Compound; Symmetry; Case; experiment; Method; Remark; Result
Ni1 Pd1 Si2; Pmm2; -; -; SevenNet-0 (machine-learned potential); doubtful: it relaxed to a cell whose proportions differ from the given one's by over 8%; formation energy -0.44 eV/atom
Mo1 Se1 Te1; R3m; +2.4% equibiaxial strain in (0001), other strain components zero; -; DFT (LDA); -; "energy relative to the unstrained cell 15.44 meV/atom; mean in-plane stress, positive in tension 4.458 GPa"
Au1 Ga2 In1 Sb4; Pmm2; -; -; DFT-PBEsol; -; volume 29.9 Å³/atom
Nb3 S4 Se4 V1; P-3m1; -; -; DFT (LDA); -; net magnetic moment 0.03 μB/atom
alpha-quartz SiO2; -; -; volume 13.03 Å³/atom (diffraction); rigid-ion Morse (force field); -; volume 12.7 Å³/atom
K2 O3 Pb1 Sn1; C2; biaxial ε_∥ = -1%, (001) plane; -; LAK; doubtful: it includes the strain energy of another functional's geometry; energy relative to the unstrained cell 2.861 meV/atom
t-Te; -; at 1 GPa; Te (P3121) at ambient pressure: volume 34.00 Å³/atom (diffraction); PBE+D3(BJ); -; volume 31.1 Å³/atom
L10 FePt; P4/mmm; -; ordered moment 2.8 μB (for Fe, by neutron diffraction, on a bulk sample); DFT-PBE; -; "density of states within about 0.2 eV of the Fermi level 0.617 states/eV per atom; mean Fermi velocity 5.213 10⁵ m/s; spin polarisation near the Fermi level -36.44 %; largest spin moment on one atom 2.827 μB"